Computed values

Task: estimate the HSE06+D3 result for MgSnSi₂O₆ [R3].
Answer: volume 13.1 Å³/atom

Task: estimate the PET-OMat-S (machine-learned potential) result for La4Au3Li [Pmm2].
Answer: volume 28.2 Å³/atom

Task: estimate the MACE-MPA-0 (machine-learned potential) result for Au4InSi [P-1].
Answer: volume 19.9 Å³/atom

Task: estimate the GGA-PBEsol result for ordered Cd₀.₂₅Zn₀.₇₅Se₀.₂₅Te₀.₇₅ [Cm].
Answer: volume 28.0 Å³/atom

Measurements on PaO2 (Fm-3m) find a volume of 14.00 Å³/atom (diffraction).
Task: estimate the r2SCAN+D4 result for fluorite PaO₂.
Answer: volume 13.3 Å³/atom

Task: estimate the r²SCAN result for Hf₃CoPt₂Ge₃ [Amm2].
Answer: volume 16.1 Å³/atom

Task: estimate the r²SCAN result for Au7Zn2Ga2 [Imm2].
Answer: volume 16.9 Å³/atom

Q: What does r²SCAN give for Au₂Zn₃ [Fdd2]?
A: The volume is 15.4 Å³/atom.

Q: What does r2SCAN+D3(BJ) give for 1T-HfTe2 [P-3m1]?
A: The volume is 30.7 Å³/atom.

Q: What does PET-OMat-S (machine-learned potential) give for Y₄CuIn [P2₁/m]?
A: The volume is 27.0 Å³/atom.

Task: estimate the r2SCAN+D3(BJ) result for In3GaAl2N6 [C2].
Answer: volume 12.8 Å³/atom

Task: estimate the HSE result for Ga₂Te₂Se [Cc].
Answer: volume 30.1 Å³/atom

Task: estimate the r2SCAN+D3(BJ) result for Ta₂Se₅ [Pmmn].
Answer: volume 31.9 Å³/atom

Q: What does r²SCAN give for In2CrTeO8 [Cmmm]?
A: The volume is 11.7 Å³/atom.

Q: What does GGA-PBEsol give for La₂Sc [R32]?
A: The volume is 30.6 Å³/atom.

Q: What does rev-vdW-DF2 give for Bi₃GaS₃Te₃ [Pm]?
A: The volume is 29.6 Å³/atom.

Q: What does r²SCAN give for Ta2AuAl [P4/mmm]?
A: The volume is 16.8 Å³/atom.

Task: estimate the r2SCAN+SOC result for Cu₃Au₂Sn [C2].
Answer: volume 15.3 Å³/atom

Q: What does GGA-PBEsol give for CrMn₂Si [Fm-3m]?
A: The volume is 10.6 Å³/atom.

Q: What does r2SCAN+D3(BJ) give for ordered Ba₁.₅Ca₀.₅LaN₂ [Pm]?
A: The volume is 25.7 Å³/atom.

Q: What does PET-OMat-S (machine-learned potential) give for CsAuTeSe₂ [C2/c]?
A: The volume is 36.5 Å³/atom.

Q: What does GGA-PBEsol give for ordered Na₀.₅Li₀.₅S [I-4m2]?
A: The volume is 25.0 Å³/atom.

Q: What does GGA-PBEsol give for Sr3RuC4 [C2/m]?
A: The volume is 18.0 Å³/atom.

Task: estimate the SevenNet-l3i5 (machine-learned potential) result for Hf₂ZrPd₄Si₄ [Immm].
Answer: volume 16.3 Å³/atom

Q: What does r²SCAN give for MgAgInTe₃ [P1]?
A: The volume is 34.0 Å³/atom.

Q: What does MACE-MPA-0+D3(BJ) (machine-learned potential) give for Ca₂ScOsO₆ [P2₁/c] (remark: not the ground state)?
A: The volume is 12.0 Å³/atom.

Q: What does GGA-PBEsol give for Sr3ZnTa2O9 [P-3m1]?
A: The volume is 12.8 Å³/atom.

Q: What does GGA-PBEsol give for Hf₄AuSnN₂ [P-6m2]?
A: The volume is 15.9 Å³/atom.

Q: What does SevenNet-l3i5 (machine-learned potential) give for Ba₅SrZrO₈ [Immm]?
A: The volume is 21.0 Å³/atom.

Task: estimate the r2SCAN+D3(BJ) result for ordered Si₀.₂₅Ge₀.₇₅S [Cm].
Answer: volume 23.5 Å³/atom

Task: estimate the r²SCAN result for IrRh₂Ni₂Al₅ [P4/mmm].
Answer: volume 12.7 Å³/atom

Q: What does r²SCAN give for Ti₄CoSn [P4/mcc]?
A: The volume is 17.1 Å³/atom.